At the HSE06 level, the (001) surface of TaNb5Mo6 (Immm) (13.5 Å film) shows an E_vac − EF of 4.59 eV.
At the HSE06 level, a neutral zinc antisite on the tungsten site (ZnW) in WZnAl2 (I-4m2) (36 atoms/cell) shows a density of states within about 0.4 eV of the Fermi energy of 0.147 states/eV per atom.
According to TM, a (11-20) slab of Be2Hf (P6/mmm) (t_film = 11.3 Å) has a computed band gap of 0.00 eV.
At the LDA level, a (100) slab of BaPd2GaSb (P4/nmm) (t_film = 9.3 Å) shows a density of states within about 0.2 eV of the Fermi energy of 0.599 states/eV per atom.
According to PET-MAD-S 1.6 (machine-learned potential), Sc3Sn (Pm-3m) has a VRH shear modulus G of 31.26 GPa, a Young's modulus (Voigt–Reuss–Hill average) of 81.00 GPa, an elastic constant C11 of 90.46 GPa, an elastic constant C12 of 53.84 GPa, an elastic constant C44 of 44.73 GPa and a Poisson's ratio from the Hill-averaged bulk and shear moduli of 0.296.
At the HSE06 level, SrBi2O6 (P-31m) shows a computed band gap of 2.71 eV. Experimentally, it has an optical gap of 2.0 eV (diffuse reflectance).
According to PBEsol, a (001) slab of B19 WIr (Pmma) (t_film = 14.4 Å) has a density of states within about 0.2 eV of the Fermi energy of 0.788 states/eV per atom.
According to optPBE-vdW, a nickel-for-gold substitution (NiAu) (site 2 of 3) in Y2Au4ZnGa3 (C222) (1 out of 12) has a density of states within about 0.4 eV of the Fermi energy of 0.508 states/eV per atom.
According to vdW-DF, a (10-11)-oriented film of Mg2LaAs2 (thickness: approx. 10 Å, indexing: ordered cell) has an E_vac − EF of 4.14 eV.
At the SevenNet-l3i5 (machine-learned potential) level, KCO2H (Cmcm) shows a ΔHf of -1.32 eV atom⁻¹. In the lab, it shows a formation enthalpy of -679.7 kJ/mol (298.15 K, critically evaluated thermochemical data).
At the optB88-vdW level, a (101) slab of Pd5Ag (P4/mmm) (t_film = 10.7 Å) (remark: doubtful: it includes the strain energy of another functional's geometry) shows a surface energy of 1.67 J/m^2.
At the PBEsol level, BaPdCuGa (R3m) shows a density of states within about 0.2 eV of the Fermi energy of 0.615 states/eV per atom and a ⟨vF⟩ of 5.013 10⁵ m/s.